Computed values

bcc Fe(110) [Im-3m], 22.0 Å film by DFT-PBEsol -> near-Fermi-level density of states (DOS, window half-width ≈ 0.2 eV) 1.041 states/eV per atom, spin polarisation in the vicinity of the Fermi level 26.95 %, maximum site-projected spin moment 2.589 μ_B
SiP, sheet by revPBE -> EA 3.75 eV
α-TiCl3, 2D sheet, 1 layer by DFT-PBE -> vacuum work function 5.20 eV
In2Ga3As5 [F222], Be substituting for Ga (site 1 of 2), 1 in 9 by DFT-PBEsol -> a 5.775 angstrom, lattice parameter b 5.764 angstrom, cell length c 29.19 angstrom, average distance from the dopant site to its 4 nearest neighbors 2.284 angstrom, change in cell volume per atom -2.034 %
Ta2PdS6 [C2/m], sheet, 1 layer by PBE+D3(BJ) -> near-Fermi-level density of states (DOS, window half-width ≈ 0.2 eV) 0.152 states/eV per atom
ordered Ta0.5Nb0.5N [Pm], neutral missing niobium atom (site 2 of 3), 24-atom cell by DFT-PBE -> near-Fermi-level density of states (DOS, window half-width ≈ 0.4 eV) 0.296 states/eV per atom
baddeleyite-type HfO2 by hybrid DFT (HSE06) -> calculated minimum vertical band gap 5.655 eV [expt.: smallest direct gap 5.61 eV (monoclinic, powder, 300 K, diffuse reflectance)]
Li6TeO6(10-11) [R-3], 10.0 Å film by DFT-PBEsol -> VBM depth below vacuum 4.99 eV
Ti2MoSi6 [C222] by PET-OMat-S (machine-learned potential) -> formation enthalpy -0.53 eV per atom
Fe5PtNi4(110) [Pmmm], 8.4 Å film by MACE-MPA-0 (machine-learned potential) -> E_surf 2.02 J m⁻²
Mg5ZnO6 [Cm], neutral Mg vacancy (site 4 of 5), 36-atom cell by DFT-PBEsol -> avg. 1NN radial relaxation around the defect (+ outward, − inward) 0.174 angstrom, max. displacement of host atoms 0.229 angstrom
ordered Zr0.5Ti0.5Si2 [Amm2], nickel-for-silicon substitution (site 4 of 4), 1 in 20 by DFT (r2SCAN) -> substitution energy E_sub -0.11 eV
ZrMnAuIn(110) [P4mm], 4.9 Å film by DFT-PBE -> total magnetic moment per atom 0.73 Bohr magnetons per atom
rock-salt ScN [Fm-3m], (110) surface, 16.0 Å film by hybrid DFT (HSE06) -> VBM depth below vacuum 3.80 eV
GeSSe [P3m1], neutral missing sulfur atom (site 2 of 2), 24-atom cell, from the pure elements by DFT (LDA) (remark: doubtful: it includes the strain energy of another functional's geometry) -> defect formation enthalpy ΔH_f 1.47 eV
1T-HfSe2 [P-3m1] by CHGNet 0.3.0+D3(BJ) (machine-learned potential) -> volume 23.9 Å³/atom
Ru2PtNi [C2/m] by SevenNet-l3i5 (machine-learned potential) -> volume 13.8 Å³/atom
rock-salt HfC, neutral missing carbon atom, 32-atom cell, Hf-rich by MACE-MPA-0 (machine-learned potential) -> defect formation enthalpy ΔH_f -0.56 eV
NiCdZnSn [P3m1] by DFT-PBEsol -> formation enthalpy -0.04 eV per atom
ScCu3In2O6 [C2/m], neutral indium self-interstitial, 36-atom cell by DFT-PBEsol -> max. displacement of host atoms 0.727 angstrom
AlSb(100) [I-4m2], 10.9 Å film by DFT (r2SCAN) -> vacuum work function 4.22 eV [expt.: AlSb (zincblende, F-43m): work function 4.86 eV]
SrPb(010) [Cmcm], 12.2 Å film by DFT-PBEsol -> vacuum work function 2.34 eV
TiPdSi2(010) [P21/m], 7.1 Å film by DFT-PBE -> E_surf 1.35 J m⁻²
wurtzite MgO [P63mc], (10-10) surface, 8.6 Å film by LAK (remark: doubtful: it includes the strain energy of another functional's geometry) -> E_surf 1.52 J m⁻² [expt.: MgO (Fm-3m): mean surface energy 1.2 J/m² (approximate)]
InAlO3 [Cc] by DFT-PBE -> Debye temperature Θ_D from the average sound velocity 415.8 K
Cu2O [Pn-3m], (111) surface, 10.0 Å film by DFT-PBE -> average nearest-neighbor distance ⟨d_NN⟩ 1.869 angstrom, film thickness (nucleus to nucleus) 8.874 angstrom, shortest interatomic distance 1.842 angstrom
PtCu2Al2, (001)-oriented slab, about 13 Å thick ({110} on the underlying tetragonal axes), with Ag for the outermost Cu by DFT-PBE -> near-Fermi-level density of states (DOS, window half-width ≈ 0.2 eV) 0.318 states/eV per atom
Ge2SiP3 [Cm], sheet, 1 layer by r2SCAN+rVV10 -> EA 3.90 eV
Ti3MoN2 [Imm2], neutral interstitial boron atom, under -3% of biaxial strain in the (001) plane ({001} on the underlying tetragonal axes), 30-atom cell by DFT (LDA) -> near-Fermi-level density of states (DOS, window half-width ≈ 0.4 eV) 0.599 states/eV per atom
Sc2GaAlN4 [I-4], lead-for-scandium substitution (site 2 of 2), 25% Pb by DFT (r2SCAN) (remark: doubtful: the moment doesn't fit the electron count, so bands are partly filled on this k-mesh) -> total magnetic moment per cell 0.780 μ_B, maximum site-projected spin moment 0.098 μ_B
ordered Ta0.5Nb0.5C(110) [P4/mmm], 4.4 Å film by DFT-PBEsol -> average nearest-neighbor distance ⟨d_NN⟩ 2.131 angstrom, film thickness (nucleus to nucleus) 2.265 angstrom, shortest interatomic distance 2.115 angstrom
CaNiGeH(100) [P4/nmm], 3.9 Å film by MS2 -> vacuum work function 3.89 eV